DFT results

According to r²SCAN+D3(BJ), W2Sn2S5Te3 (space group P3m1) (-1% biaxial strain in the (0001) plane) has a lattice constant a of 3.339 Å, a lattice constant c of 27.86 Å, a density of 7.088 g/cm³, a mean distance to the nearest neighbour of 2.690 Å, a shortest distance from Te to its first shell of neighbours of 2.707 Å and a longest distance from Te to its first shell of neighbours of 3.806 Å. At the DFT (PBEsol) level, CdZnSSe (space group P3m1) (-2.4% uniaxial strain along [0001]) shows a lattice constant a of 4.047 Å, a lattice constant c of 6.567 Å, a density of 5.148 g/cm³, a mean distance to the nearest neighbour of 2.433 Å, a shortest distance from Cd to its first shell of neighbours of 2.492 Å and a longest distance from Cd to its first shell of neighbours of 2.568 Å. At the DFT (r2SCAN) level, trigonal LaYIn2O6 (space group P3m1) (3 GPa) shows a lattice constant a of 3.641 Å, a lattice constant c of 11.59 Å, a density of 6.904 g/cm³, a mean distance to the nearest neighbour of 2.256 Å, a shortest distance from O to its first shell of neighbours of 2.155 Å and a longest distance from O to its first shell of neighbours of 3.135 Å. At the DFT (PBE) level, monoclinic CoAgCu2 (space group C2/m) ((001) plane strained biaxially by +3%) shows a lattice constant a of 8.926 Å, a lattice constant b of 2.705 Å, a lattice constant c of 4.603 Å, a density of 8.981 g/cm³, a mean distance to the nearest neighbour of 2.595 Å and a shortest distance from Co to its first shell of neighbours of 2.586 Å. At the PBE+D3(BJ) level, MoOS (space group P4/nmm) shows a lattice constant a of 3.218 Å, a lattice constant c of 7.802 Å, a density of 5.919 g/cm³ and a mean distance to the nearest neighbour of 2.248 Å. According to DFT (r2SCAN), tetragonal NaBiTe2 (space group P4/mmm) has a lattice constant a of 4.513 Å, a lattice constant c of 6.250 Å, a density of 6.356 g/cm³, a mean distance to the nearest neighbour of 3.125 Å and a shortest distance from Bi to another atom of 3.125 Å. At the DFT (PBEsol) level, 2H-copper aluminum oxide ((0001) plane strained biaxially by -1.2%) shows a lattice constant a of 2.816 Å, a lattice constant c of 11.33 Å, a density of 5.229 g/cm³, a mean distance to the nearest neighbour of 1.867 Å, a shortest distance from Cu to its first shell of neighbours of 1.857 Å and a longest distance from Cu to its first shell of neighbours of 1.857 Å. In the lab, unstrained CuAlO2 (P63/mmc) shows a = 2.858, c = 11.293 Å (diffraction). In the lab, unstrained CuAlO2 (rhombohedral, R-3m) shows a density of 5.104 g/cm³ (X-ray). At the DFT (LDA) level, a 2D sheet of ordered Hf0.8Zr0.2S2 shows a lattice constant a of 3.574 Å, a lattice constant b of 30.92 Å, a mean distance to the nearest neighbour of 2.511 Å, a height between the outermost atoms of 2.889 Å, a shortest distance from Zr to its first shell of neighbours of 2.525 Å and a longest distance from Zr to its first shell of neighbours of 2.531 Å. According to DFT (PBE), trigonal ordered In0.25Ga0.75N (space group P3m1) (-0.8% [0001] uniaxial strain) has a lattice constant a of 3.311 Å, a lattice constant c of 21.50 Å, a density of 6.185 g/cm³, a mean distance to the nearest neighbour of 1.979 Å, a shortest distance from Ga to its first shell of neighbours of 1.938 Å and a longest distance from Ga to its first shell of neighbours of 2.007 Å. At the DFT (r2SCAN) level, monoclinic nickel tungstate (space group P2/c) shows a lattice constant a of 4.586 Å, a lattice constant b of 5.663 Å, a lattice constant c of 4.919 Å, a density of 7.967 g/cm³, a mean distance to the nearest neighbour of 1.883 Å and a β of the conventional cell of 90.06 °. In the lab, it shows a = 4.599, c = 4.907 Å (monoclinic wolframite, diffraction, on the paper's own axes). At the DFT (PBEsol) level, rhombohedral Ta5C2N3 (space group R-3m) (8 GPa) shows a lattice constant a of 3.092 Å, a lattice constant c of 38.03 Å, a density of 15.36 g/cm³, a mean distance to the nearest neighbour of 2.171 Å and a mean distance from the Ta site to its 6 nearest neighbours of 2.190 Å. At the DFT (PBEsol) level, TiMoN2 (space group P-6m2) shows a lattice constant a of 2.840 Å, a lattice constant c of 5.525 Å, a density of 7.394 g/cm³, a mean distance to the nearest neighbour of 2.136 Å, a shortest distance from Mo to its first shell of neighbours of 2.129 Å and a longest distance from Mo to its first shell of neighbours of 2.129 Å. At the DFT (r2SCAN) level, rutile VO2 (space group P42/mnm) (+0.5% biaxial strain in the (001) plane) (remark: doubtful) shows a lattice constant a of 4.593 Å, a lattice constant c of 2.762 Å, a density of 4.728 g/cm³, a mean distance to the nearest neighbour of 1.904 Å, a shortest distance from O to its first shell of neighbours of 1.904 Å and a longest distance from O to its first shell of neighbours of 1.937 Å. As measured, unstrained VO2 (C4 (rutile type), P42/mnm) has a density of 4.65 g/cm³. As measured, unstrained VO2 (tetragonal, P42/mnm) has a = 4.549 Å. According to DFT (PBEsol), tetragonal ordered PbS0.25Se0.75 (space group I4/mmm) (+1.5% [001] uniaxial strain) has a lattice constant a of 6.048 Å, a lattice constant c of 24.59 Å, a density of 8.106 g/cm³, a mean distance to the nearest neighbour of 3.011 Å, a shortest distance from Se to its first shell of neighbours of 3.024 Å and a longest distance from Se to its first shell of neighbours of 3.175 Å. At the DFT (PBEsol) level, Li3SbO4 (space group I4/mmm) (+0.8% biaxial strain in the (001) plane) shows a lattice constant a of 4.171 Å, a lattice constant c of 8.510 Å, a density of 4.635 g/cm³, a mean distance to the nearest neighbour of 2.022 Å, a shortest distance from Sb to its first shell of neighbours of 1.910 Å and a longest distance from Sb to its first shell of neighbours of 2.085 Å. According to DFT (r2SCAN), wurtzite zinc sulfide (starting from the wurtzite structure) has a lattice constant a of 3.804 Å, a lattice constant c of 6.244 Å, a density of 4.135 g/cm³, a mean distance to the nearest neighbour of 2.333 Å and a shortest distance from Zn to another atom of 2.333 Å. In the lab, it shows a = 3.81, c = 6.23 Å (wurtzite) and a density of 4.09 g/cm³ (wurtzite 2H, X-ray density). At the DFT (LDA) level, Ga5AlP5As (space group Cm) (+0.5% biaxial strain in the (001) plane) shows a lattice constant a of 13.01 Å, a lattice constant b of 3.851 Å, a lattice constant c of 10.87 Å, a density of 4.107 g/cm³, a mean distance to the nearest neighbour of 2.302 Å and a shortest distance from Al to its first shell of neighbours of 2.377 Å. At the PBE+U level, Li2PdCrO4 (space group C2/m) shows a lattice constant a of 10.77 Å, a lattice constant b of 5.929 Å, a lattice constant c of 5.855 Å and a β of the conventional cell of 122.8 °. At the DFT (PBE) level, monoclinic ordered Sn0.375Si0.625 (space group C2/c) (-1.2% [100] uniaxial strain) shows a lattice constant a of 8.262 Å, a lattice constant b of 11.83 Å, a lattice constant c of 9.327 Å, a density of 4.033 g/cm³, a mean distance to the nearest neighbour of 2.453 Å and a shortest distance from Si to its first shell of neighbours of 2.353 Å. According to DFT (PBE), cubic Fe4Co3Ni (space group Im-3m) (-2% [111] uniaxial strain) has a lattice constant a of 5.664 Å, a density of 8.390 g/cm³, a mean distance to the nearest neighbour of 2.412 Å, a shortest distance from Fe to its first shell of neighbours of 2.412 Å, a longest distance from Fe to its first shell of neighbours of 2.466 Å and a mean transverse strain of 0.474 %. According to DFT (PBE), orthorhombic ordered Ta0.5Nb0.5O2 (space group Cmmm) (4 GPa) has a lattice constant a of 6.993 Å, a lattice constant b of 7.000 Å, a lattice constant c of 2.888 Å, a density of 7.937 g/cm³, a mean distance to the nearest neighbour of 2.015 Å and a shortest distance from Nb to its first shell of neighbours of 2.026 Å. According to PBE+D3(BJ), monoclinic ordered MoS1.25Se0.75 (space group Pm) has a lattice constant a of 5.527 Å, a lattice constant b of 3.196 Å, a lattice constant c of 12.41 Å, a density of 5.918 g/cm³, a mean distance to the nearest neighbour of 2.430 Å and a β of the conventional cell of 90.45 °. According to r²SCAN+D3(BJ), MgSn3O4 (space group Pmm2) (at 4.5 GPa) has a lattice constant a of 3.701 Å, a lattice constant b of 7.533 Å, a lattice constant c of 4.417 Å, a density of 5.993 g/cm³, a mean distance to the nearest neighbour of 2.078 Å and a mean distance from the Mg site to its 4 nearest neighbours of 1.982 Å. According to DFT (PBE), SnGe2Te3 (space group Cm) has a lattice constant a of 19.01 Å, a lattice constant b of 4.318 Å, a lattice constant c of 4.513 Å, a density of 5.914 g/cm³, a mean distance to the nearest neighbour of 2.896 Å and a β of the conventional cell of 101.3 °.